Q: What does PBE give for Na substituting for Ti in TiAl3 (C2/m) (1 in 8)?
A: The mean density of states in a window of roughly ±0.4 eV centred on E_F is 0.362 states/eV per atom.

Task: estimate the revTPSS result for rhombohedral Ca3AsPO8 (R3m, no. 160) (remark: doubtful).
Answer: hole effective mass (harmonic mean over directions) 2.397 m0

Q: What does PBE give for a sheet of HfZrSe3S?
A: The electron affinity is 5.17 eV.

Task: estimate the AM05 result for monoclinic MoWPt4NiSi5 (Pm, no. 6) (remark: doubtful: it includes the strain energy of another functional's geometry).
Answer: mixing energy relative to Mo2Pt4NiSi5 and W2Pt4NiSi5 in the Pm structure -4.442 meV/atom

Task: estimate the SevenNet-0 (machine-learned potential) result for the (010) surface plane of monoclinic BaSe2 (C2/c, no. 15) (film thickness 7.2 Å) (remark: doubtful).
Answer: surface formation energy 0.48 J/m²

Task: estimate the MACE-MPA-0 (machine-learned potential) result for a neutral manganese vacancy (Vac_Mn) in tetragonal V2MnFe (P4/mmm, no. 123) (32 atoms per supercell, pure elements as reference).
Answer: formation energy 2.51 eV

Q: What does r2SCAN give for the (100) surface of ZrCuSiAs (P4/nmm) (7.3 Å film) (remark: doubtful: it includes the strain energy of another functional's geometry)?
A: The surface formation energy is 1.72 J/m².

Q: What does PBE+D3(BJ) give for trigonal BiSb5Te6 (P3m1, no. 156)?
A: The calculated energy of the lowest unoccupied state relative to the highest occupied state is 0.110 eV.

Task: estimate the rSCAN result for a nanosheet of monoclinic HfSnS4 (C2/m, no. 12) (1L nanosheet).
Answer: ionization potential 6.94 eV

Q: What does LDA give for cubic AgPb3 (Fm-3m, no. 225)?
A: The mean density of states in a window of roughly ±0.4 eV centred on E_F is 0.559 states/eV per atom and the highest Gamma-point phonon wavenumber of the calculated cell is 78.98 cm⁻¹.

Task: estimate the PBEsol result for a sheet of BiBr3.
Answer: ionization potential 7.15 eV

Q: What does optB88-vdW give for monoclinic SnPbGe2Se4 (Pm, no. 6) (remark: doubtful: it includes the strain energy of another functional's geometry)?
A: The mixing energy relative to SnGeSe2 and PbGeSe2 in the P21/m structure is 8.630 meV/atom.

Task: estimate the HSE06@PBE result for a neutral selenium vacancy (VSe) in trigonal Zn3S2Se (P3m1, no. 156) (24-atom simulation cell).
Answer: calculated largest energy gap near the Fermi level 1.917 eV and calculated energy of the lowest unoccupied state relative to the highest occupied state 1.917 eV

Q: What does r2SCAN give for Li substituting for Fe in a sheet of FeS (5.56% Li)?
A: The WF is 4.86 eV.

Q: What does r2SCAN give for a bismuth substitutional on zirconium (BiZr) (3-fold site) in hexagonal ZrWN2 (P-6, no. 174) (dopant: Bi, 11.1%)?
A: The length of lattice vector a is 5.306 Å, the cell parameter along the c axis is 5.856 Å, the mean dopant-site bond length (CN = 3) is 2.318 Å and the relative change in mean atomic volume is 1.142 %.

Task: estimate the rSCAN result for orthorhombic Hf4TiCrN6 (Cmmm, no. 65).
Answer: magnetization M 0.28 μ_B/atom

Q: What does EAM (force field) give for CoAg (R-3m)?
A: The volume is 14.3 Å^3/atom.

Q: What does SevenNet-0 (machine-learned potential) give for CdMg3Zn2Se6 (P3m1)?
A: The Voigt–Reuss–Hill shear modulus is 16.28 GPa, the VRH Young's modulus is 43.81 GPa, the elastic tensor component C11 is 69.90 GPa, the elastic tensor component C12 is 38.06 GPa, the elastic tensor component C13 is 32.33 GPa and the elastic tensor component C33 is 81.07 GPa.

Q: What does PBEsol give for the (010) surface plane of monoclinic Li2HfO3 (C2/c, no. 15) (film thickness 8.9 Å)?
A: The average nearest-neighbor distance is 1.942 Å, the geometric slab thickness excluding atomic radii is 7.787 Å and the minimum distance between any two atoms is 1.910 Å.

Task: estimate the PBE result for hexagonal ScHfSi (P63/mmc, no. 194).
Answer: mean density of states in a window of roughly ±0.2 eV centred on E_F 0.954 states/eV per atom

Task: estimate the LDA result for a sheet of 2H-WS2 (P63/mmc) (1 layer).
Answer: electron affinity 4.00 eV
Experimentally, WS2 (R3m) has an electron affinity of 3.62 eV (film, 1 layer, inverse photoemission with UPS).

Q: What does EAM (force field) give for tetragonal CoNi4Al5 (P4/m, no. 83)?
A: The volume is 11.4 Å^3/atom.

Task: estimate the PBE result for hexagonal Ti2PBr (P-6m2, no. 187) (remark: without LO-TO splitting).
Answer: highest optical phonon frequency at Γ 364 cm⁻¹

Q: What does rev-vdW-DF2 give for a nanosheet of orthorhombic GeS (1L nanosheet)?
A: The electron affinity is 3.54 eV.
Experiment gives GeS (Pnma) an electron affinity of 4.11 eV (photoemission ionisation energy minus band gap).

Task: estimate the PW91 result for monoclinic In4Al2PAs5 (Cm, no. 8).
Answer: CBM effective mass 0.04 m0

Task: estimate the PBEsol result for the (100) surface plane of monoclinic AlNbO4 (film thickness 17.4 Å).
Answer: electron affinity 4.49 eV

Q: What does PBEsol give for orthorhombic Ir2NbVO8 (Pmmm, no. 47)?
A: The length of lattice vector a is 3.069 Å, the b is 6.437 Å and the cell parameter along the c axis is 6.478 Å.

Task: estimate the PET-OMAD-S (machine-learned potential) result for the (100) surface of Ba3SrBi2 (Immm) (10.6 Å film).
Answer: surface formation energy 0.30 J/m²

Task: estimate the PBEsol result for the (110) surface plane of tetragonal Fe2CoPd (P4/mmm, no. 123) (film thickness 3.8 Å).
Answer: mean density of states in a window of roughly ±0.2 eV centred on E_F 0.906 states/eV per atom and maximum local spin moment 2.907 μ_B

Task: estimate the r2SCAN result for the (010) surface plane of monoclinic Al2AsN (Cm, no. 8) (film thickness 5.4 Å).
Answer: surface formation energy 0.69 J/m²

Task: estimate the LDA result for a neutral indium vacancy (VIn) in tetragonal ordered In0.5Ga0.5N (P-4m2, no. 115) (32-atom simulation cell).
Answer: net spin magnetization integrated over the cell 2.997 μ_B and maximum local spin moment 0.545 μ_B

Q: What does r2SCAN give for monoclinic Sn5Si7 (Cm, no. 8)?
A: The ΔE_f is 0.15 eV/atom.